Formula, Space group, System, Method, Remark, Result, measured
TiSn2, "I4/mmm, tetragonal", -, r2SCAN+rVV10+SOC, -, formation energy per atom -0.14 eV per atom, -
Y2CN2O2, "P63/mmc, hexagonal", -, revPBE0, -, calculated smallest direct gap 6.125 eV, -
InGa4Al2As7, "R3m, rhombohedral", -, HSE06, -, calculated smallest direct gap 1.164 eV, -
marcasite-type RuSb2, Pnnm, -, PBEsol, -, average volume per atom 21.0 A^3/atom, volume = 21.05 Å³/atom (diffraction)
barium gallate (BaGa2O4), "C2, monoclinic", -, r²SCAN, -, incompressibility 75 GPa, -
RbTlPdF3Br, "Pm, monoclinic", (001) in-plane biaxial strain of +2%, r²SCAN, -, average volume per atom 22.9 A^3/atom, -
NiAgC4N4, "Cmcm, orthorhombic", -, BEEF-vdW, doubtful: it relaxed to a cell whose proportions differ from the given one's by over 8%, net magnetic moment μ 0.10 μB per atom, -
SrMgSi, "P42/mmc, tetragonal", -, SevenNet-0 (machine-learned potential), -, incompressibility 42 GPa, -